Computed values

MACE-MPA-0 (machine-learned potential) predicts that Mn2Rh2SbAs3 (Pm) has a cell volume per atom of 16.4 Å3/atom.

r2SCAN+D3(BJ) predicts that Zn₃Se₂Te (P3̄m1) has a computed bandgap of 0.00 eV.

GGA-PBEsol gives K₃TeF (Pm3̄m) (+1.2% biaxial strain in the (001) plane) a ρ of 3.022 g/cm3, a mean nearest-neighbor separation of 2.836 angstrom, a distance from fluorine to the closest atom in its first coordination shell of 2.596 angstrom, a maximum distance from F to its first-shell neighbors of 2.642 angstrom and an εzz (z normal to the (001) plane) of -0.559 %.

HSE gives a two-dimensional structure of CaCdCl₄ (+1.5% uniaxial strain in its plane, at right angles to a shortest lattice vector) a computed Eg (direct) of 5.517 eV.

LDA predicts that MgZnSe2 (P4/mmm) has a ΔE relative to the R3̄m configuration of -8.050 meV atom⁻¹.

GGA-PBE predicts that CaCdZn6S8 (P-42m) has a me* of 0.18 m_e.

GGA-PBEsol gives Ni₃Cu₃Sn₂ (Pm) (-1.5% uniaxial strain along [001]) a density of states within about 0.2 eV of the Fermi energy of 0.504 states/eV per atom, a strain energy Es of 1.494 meV atom⁻¹ and a uniaxial stress (+ tensile, − compressive) of -2.479 GPa.

HSE06@PBE gives ZnInGaTe₄ (C2) (+3% biaxial strain in the (001) plane, other dimensions held) a computed Eg (direct) of 1.361 eV.

GFN1-xTB (tight binding) predicts that WSSe (P-6m2) has a computed bandgap of 1.26 eV. Experimentally, WSSe (P3m1) has an optical gap of 1.89 eV (film, 1 layer, 4 K, reflectance contrast and photoluminescence).

GGA-PBEsol gives Y2Sc5GaN8 (P4/mmm) a unit-cell parameter a of 4.588 angstrom, a c-axis length of 8.996 angstrom, a ρ of 5.124 g/cm3, a mean nearest-neighbor separation of 2.213 angstrom, a distance from scandium to the closest atom in its first coordination shell of 2.187 angstrom and a maximum distance from Sc to its first-shell neighbors of 2.296 angstrom.

GGA-PBEsol predicts that trigonal selenium (remark: doubtful: it relaxed to a cell whose proportions differ from the given one's by over 8%) has a bulk modulus K of 29 GPa. Measurements on it find a bulk modulus of 9.1 GPa (hexagonal, 298 K).

GGA-PBE predicts that CoNiSi₂ (P2₁) (+1% uniaxial strain along [001]) has a maximum distance from Si to its first-shell neighbors of 2.813 angstrom and an average strain perpendicular to the loading direction of -0.326 %.